LiInCo2O4 (C2/m) (in the LiAgCo2O4 lattice) was studied in PBEsol, where its magnetic moment equals 0.75 μB per atom.
Li4TiCO6 (C2) ((001) in-plane biaxial strain of -3%, no out-of-plane cell relaxation) was studied in LDA, where its calculated bandgap equals 4.19 eV.
Experiment gives unstrained CaZrO3 (Pm-3m) a volume of 12.99 Å³/atom (diffraction). Within SevenNet-l3i5+D3(BJ) (machine-learned potential), CaZrO3 (calcium zirconate) (P3m1) (biaxial ε_∥ = -2%, (0001) plane) is found to have a cell volume per atom of 12.5 Å^3/atom.
When YSe (Fm-3m) is measured, the volume is 23.76 Å³/atom (diffraction). rock-salt YSe (Fm-3m) was studied in LDA, where its cell volume per atom equals 22.4 Å^3/atom.
In experiments on TiC (P63/mmc), a = 3.06 Å (hexagonal martensite, deformation-induced martensite). In experiments on TiC (face centered cubic, Fm-3m), the density is 4.92 g/cm³. Within PBE, TiC (P63/mmc) is found to have a crystallographic density D_x of 4.098 g/cm3, a mean nearest-neighbour distance of 2.087 Å, an a of 3.614 Å, a c-axis lattice parameter of 4.289 Å and a minimum nearest-neighbour distance for Ti of 2.087 Å.
Within r2SCAN, NaLuSe2 (R-3m) (remark: without LO-TO splitting) is found to have a maximum zone-center phonon frequency (no LO-TO splitting) of 190 cm^-1.
Within PBE, FePd (P63/mmc) is found to have a cell volume per atom of 13.9 Å^3/atom.
Mn3Pd4O6F6 (I-43m) was studied in PBE+U, where its cell volume per atom equals 15.4 Å^3/atom.
When Ta2O5 (Pmmm) is measured, the volume is 12.73 Å³/atom (diffraction). Ta2O5 (tantalum pentoxide) (Pmmn) was studied in PET-OMAD-S (machine-learned potential), where its cell volume per atom equals 13.8 Å^3/atom.
ZrMoN2 (P-6m2) was studied in MACE-MPA-0 (machine-learned potential) (remark: doubtful: it relaxed to a cell whose proportions differ from the given one's by over 8%), where its G_H equals 88.77 GPa, its Young's modulus (Voigt–Reuss–Hill average) equals 235.0 GPa, its single-crystal elastic constant C11 equals 383.1 GPa, its single-crystal elastic constant C12 equals 214.6 GPa, its single-crystal elastic constant C13 equals 170.6 GPa and its single-crystal elastic constant C33 equals 228.4 GPa.
Within WC, AuCu2 (I4/mmm) (uniaxial [110] strain of -0.5%) is found to have a density of electronic states g(E) within roughly 0.2 eV on either side of the Fermi level of 0.303 states/eV per atom and a mean Fermi speed of 10.29 10⁵ m/s.
Within PBEsol, ZrTi3Si8 (Pmm2) is found to have a density of electronic states g(E) within roughly 0.4 eV on either side of the Fermi level of 0.272 states/eV per atom.
Within PBEsol, HfTaCN (R3m) is found to have an E_form of -1.26 eV/atom.
Within PBEsol, NaMoO3 (R-3c) (initial space group R-3c) is found to have a calculated bandgap of 0.00 eV.
Within PBEsol, InGa2N3 (P3m1) (-1.2% uniaxial strain along [1-100]) is found to have an a of 3.265 Å, a c-axis lattice parameter of 8.145 Å, a crystallographic density D_x of 6.491 g/cm3, a mean nearest-neighbour distance of 1.965 Å, a shortest N–neighbor distance in the first coordination shell of 1.915 Å and a first-shell N bond distance (max.) of 2.164 Å.
In the lab, WP (MnP-type, Pnma) at ambient pressure shows a density of 12.3 g/cm³. WP (P-6m2) (at 2.5 GPa) was studied in PBEsol, where its a equals 3.201 Å, its c-axis lattice parameter equals 3.190 Å, its crystallographic density D_x equals 12.60 g/cm3, its mean nearest-neighbour distance equals 2.441 Å and its average W-site bond length (6 nearest neighbors) equals 2.441 Å.